Calculated properties

1. 10H-SiC in P3m1: Tersoff (force field) atomic volume 10.4 Å³ per atom [experiment: volume = 10.34 Å³/atom (diffraction)]
2. NaCl-type CsI: r²SCANh calculated minimum vertical band gap 4.999 eV [experiment: CsI (Pm-3m): band gap = 6.2 eV]
3. MgZr$_3$Ir$_2$NiAl$_2$ in Amm2, orthorhombic: r²SCAN+SOC atomic volume 17.2 Å³ per atom
4. GeSiC in P3m1, trigonal, under an applied pressure of 1.5 GPa: r2SCAN meta-GGA atomic volume 13.8 Å³ per atom